DFT results

Crystal, Symmetry, Case, Functional, Remark, Result, expt.
C7H9Cl4Hg2NO, No. 2, "(100) face, H2Cl-terminated, with CCl, H, C, C, N and Hg2C3H3 beneath, from the bulk band edges", HSE, -, conduction band minimum below the vacuum level 3.60 eV, -
Y2Mo4O15, No. 14, H_i, r2SCAN with HSE06 band edges, further charges may be stable, ZPL (h⁺ capture at q = 0) 2.94 eV; Franck–Condon shift for hole capture at charge 0 1.13 eV; avg. phonon energy (h⁺ capture at q = 0) 87 meV; lower limit of the Huang-Rhys parameter for hole capture at q = 0 13.0; classical energy barrier for hole capture by multiphonon emission at charge 0 0.72 eV; luminescence band maximum for radiative capture of a hole by the defect with charge 0 1.81 eV, -
ZB GaAs, -, Sn_Ga–H_i center, r²SCAN, -, metastable E(+2/+1) - E_VBM 0.54 eV; metastable E(+1/0) - E_VBM -0.08 eV, -
ZnIn2SnP4, No. 121, "Mg_In, under the most favorable growth conditions for the defect", r2SCAN with HSE06 band edges, -, ΔE_f(q = 0) with the Fermi energy at the VBM 1.15 eV; ΔE_f(q = -1) with the Fermi energy at the VBM 1.19 eV, -
Ba3Ti4O9, No. 5, "(100) face, BaO-terminated, with O beneath, from the bulk band edges", r2SCAN+U, "The ionisation energy lies outside the usual range, so it may be wrong", ionisation energy 1.46 eV, -
orthorhombic BiVO4, -, "F_O, on the 8d position, fractional coordinates 0.15, 0.31, 0.04", r2SCAN with HSE06 band edges, -, emission FWHM at 300 K for hole capture in charge state 0 0.63 eV, -
SrCu2Si, No. 166, "(0001) face, terminated by a half layer of Sr, with Cu beneath", r²SCAN, -, specific surface energy 0.91 J m-2, -
Zn2AlO2N, No. 36, Co_Zn, r2SCAN with HSE06 band edges, further charges may be stable, no. of unpaired electrons for defect charge +2 5; no. of unpaired electrons for defect charge +1 4; no. of unpaired electrons for defect charge 0 3, -
Mg2InSbN4, No. 31, "(010) face, Mg2N2-terminated, with InSbN beneath, from the bulk band edges", r²SCAN, -, conduction band minimum below the vacuum level 3.74 eV, -
ZrMo2O8, Pmn21, -, r²SCAN, -, cell volume per atom 18.1 Å^3/atom, volume = 17.87 Å³/atom (diffraction)
BaAlNbO5, No. 15, "O_i, under the most favorable growth conditions for the defect", r2SCAN with HSE06 band edges, further charges may be stable, ΔE_f(q = +2) with the Fermi energy at the VBM -0.04 eV; ΔE_f(q = +1) with the Fermi energy at the VBM 0.79 eV; ΔE_f(q = 0) with the Fermi energy at the VBM 1.99 eV; ΔE_f(q = -1) with the Fermi energy at the VBM 4.78 eV; ΔE_f(q = -2) with the Fermi energy at the VBM 7.44 eV, -
HgZn2S3, No. 43, Zn_i, r2SCAN with HSE06 band edges, -, no. of unpaired electrons for defect charge +2 0.00; no. of unpaired electrons for defect charge +1 1; no. of unpaired electrons for defect charge 0 0.00, -
ZrNiGa, No. 189, "(10-10) face, Ga-terminated, with Ni beneath", r²SCAN, -, WF 4.74 eV, -
Ba5Nb3TaO15, P-3m1, random alloy, HSE, -, calculated energy band gap 4.18 eV, -
LuTaO4, No. 88, Ta_i, r2SCAN with HSE06 band edges, "further charges may be stable; From another starting structure this defect rearranged the whole cell, so a lower form exists, its energies are upper limits, and its levels may be wrong", no. of unpaired electrons for defect charge +5 0.00; no. of unpaired electrons for defect charge +3 0.00; no. of unpaired electrons for defect charge +1 0.00; no. of unpaired electrons for defect charge 0 1; no. of unpaired electrons for defect charge -1 0.00, -
3C-SiC, No. 216, B_C–B_C center, r²SCAN, at or just beyond a band edge in HSE06, E(+4/+1) - E_VBM -0.55 eV, -
BaSr3O4, Cmmm, "Tb on Sr's site, site 2b at 0.5 0 0", r2SCAN with HSE06 band edges, 4f levels left out, E(+1/0) - E_VBM 4.16 eV; E_CBM - E(+1/0) 0.01 eV, -
CoGe, Pnma, "(101) surface, ending in Ge over Ge and 2 Co, from the bulk band edges", r²SCAN, -, conduction band minimum below the vacuum level 4.76 eV, -
zincite (ZnO), -, Ag_Zn–Li_Zn center, HSE, -, E(0/-1) - E_VBM 0.67 eV; E_CBM - E(0/-1) 1.86 eV; E(-1/-2) - E_VBM 1.75 eV; E_CBM - E(-1/-2) 0.78 eV, -
ZrSi2, Fddd, "(010) surface, ending in Si over Zr", r²SCAN, -, WF 3.84 eV, ZrSi2 (Cmcm): work function = 3.9 eV (approximate mid-value of reported values)
ordered GeTe0.8S0.2, No. 44, "(100) face, Ge5Te4S-terminated, with Ge5Te4S beneath, from the bulk band edges", HSE, -, conduction band minimum below the vacuum level 3.96 eV, -
K2Mg2AsP, No. 99, "C_As, under the most favorable growth conditions for the defect", r2SCAN+rVV10 with HSE06 band edges, -, defect formation energy at mid-gap 2.34 eV, -
Ba3V2O7, No. 139, "(112) face, BaO-terminated, with 2 O beneath, from the bulk band edges", HSE, -, ionisation energy 4.69 eV, -
LiBa2GaS4, No. 11, "(10-4) face, terminated by a half layer of LiBa2GaS4, with LiBa2GaS4 beneath", r2SCAN+rVV10, -, occupied surface-state level above the bulk VBM 0.15 eV; isotropic part of the surface stress tensor (positive for tension) 0.2 N/m, -